Computed values

PBEsol run on magnesium aluminum oxide (I41/amd, tetragonal), Se_Al, 1 in 8 finished: net spin moment of the cell = 0.999 μB, largest spin moment on one atom = 0.403 μB
MEAM (force field) run on NiTi (Pnma), (100) surface, 10.2 Å film finished: surface energy = 2.74 J/m2
r²SCANh run on RbZn2BO3Cl2 (R32), Cd substituting for Zn, 25% Cd finished: calculated widest gap near the Fermi level = 4.452 eV, calculated gap between filled and empty levels = 4.452 eV [expt.: undoped RbZn2BO3Cl2 (R32): optical gap = 6.26 eV (UV absorption)]
PBEsol run on InAsS3, Ti substituting for As in a sheet, 1 in 4 (remark: doubtful) finished: work function = 5.15 eV
r2SCAN run on Ti4NiAl7 (Immm, orthorhombic) finished: formation energy = -0.48 eV/atom
PBEsol run on IrB2 (Pmmn) finished: volume = 9.4 Å³/atom
AM05 run on Mg2CdHgSe4 (Cm) finished: calculated band gap = 0.99 eV
HSE06 run on Nb8Ni (I4/mmm, tetragonal), (100) surface, 14.3 Å film finished: calculated band gap = 0.00 eV
MACE-MPA-0 (machine-learned potential) run on NaLi3NpO5 (Cm, monoclinic) finished: transverse speed of sound in a polycrystal = 2.330 km/s, elastic Debye temperature = 345.3 K
r2SCAN run on WSn3S5Se3 (Cm), As substituting for S (site 1 of 3), 1 in 10 finished: lattice constant a = 12.84 Å, lattice constant b = 7.675 Å, lattice constant c = 7.516 Å, mean distance from the doped site to its 3 nearest neighbours = 2.645 Å, change in volume per atom = 1.995 %
WC run on fluorite-type PtSn2 (Fm-3m), (110) surface, 11.4 Å film finished: density of states within about 0.2 eV of the Fermi level = 0.445 states/eV per atom
PET-OMat-S (machine-learned potential) run on La6SbTe3S2 (C2/m, monoclinic) finished: shear modulus (Hill average) = 27.83 GPa, Young's modulus (Hill average) = 72.01 GPa, Poisson's ratio (Hill average) = 0.294, longitudinal speed of sound in a polycrystal = 3.918 km/s, transverse speed of sound in a polycrystal = 2.117 km/s, elastic Debye temperature = 223.3 K